{"formula": "GaKGeO4", "sg": "I-4, No. 82", "xc": "CHGNet 0.3.0 (machine-learned potential)", "atomic volume [A^3/atom]": 17.1}
{"formula": "TiPbBa2O6", "sg": "Fm-3m, No. 225", "case": "+3% biaxial strain in the (001) plane", "xc": "vdW-DF-C09", "atomic volume [A^3/atom]": 14.9}
{"formula": "SnGe2O3", "sg": "P2_1/m, No. 11", "xc": "rev-vdW-DF2", "atomic volume [A^3/atom]": 15.8}
{"formula": "ordered Cd0.5Hg0.5Te0.75S0.25", "sg": "P1, No. 1", "xc": "Stillinger-Weber (force field)", "atomic volume [A^3/atom]": 31.4}
{"formula": "Ni7Rh3", "sg": "C2/m, No. 12", "case": "-1% biaxial strain in the (100) plane", "xc": "MACE-MPA-0 (machine-learned potential)", "atomic volume [A^3/atom]": 11.9}
{"formula": "Hf2Se3", "sg": "R-3, No. 148", "xc": "r²SCAN", "atomic volume [A^3/atom]": 22.8}
{"formula": "GaNiSi2O6", "sg": "R3, No. 146", "case": "R3 order with 23% unlike pairs", "xc": "MACE-MPA-0 (machine-learned potential)", "atomic volume [A^3/atom]": 11.4}
{"formula": "C6F8O4", "sg": "P-1, No. 2", "case": "at 3 GPa", "xc": "PBEsol+D3", "atomic volume [A^3/atom]": 9.9}
{"formula": "Cd4Sb2S", "sg": "I4/mmm, No. 139", "xc": "BEEF-vdW", "atomic volume [A^3/atom]": 29.6}
{"formula": "γ′-Co3Ti", "xc": "PET-OMat-S (machine-learned potential)", "atomic volume [A^3/atom]": 11.4, "measured": "volume 11.38 Å³/atom (diffraction)"}
{"formula": "MoWNbSe6", "sg": "Cm, No. 8", "xc": "HSE06+D3(BJ)", "atomic volume [A^3/atom]": 19.1}
{"formula": "GaGeTe3", "sg": "P-31m", "xc": "r2SCAN+rVV10", "atomic volume [A^3/atom]": 30.0}
{"formula": "ordered HfSSe0.75Te0.25", "sg": "P3m1, No. 156", "xc": "r2SCAN+D3(BJ)", "atomic volume [A^3/atom]": 24.2}
{"formula": "orthorhombic barium disilicide", "sg": "Pnma, No. 62", "case": "at 8 GPa", "xc": "PET-OMat-S (machine-learned potential)", "atomic volume [A^3/atom]": 24.5, "measured": "BaSi2 (Pnma) at ambient pressure: volume 29.03 Å³/atom (diffraction)"}
{"formula": "NbHf2Mg2", "sg": "I4/mmm, No. 139", "xc": "r²SCAN", "atomic volume [A^3/atom]": 21.4}
{"formula": "TaGaSrO5", "sg": "C2/c, No. 15", "xc": "PET-OMat-S (machine-learned potential)", "atomic volume [A^3/atom]": 14.1}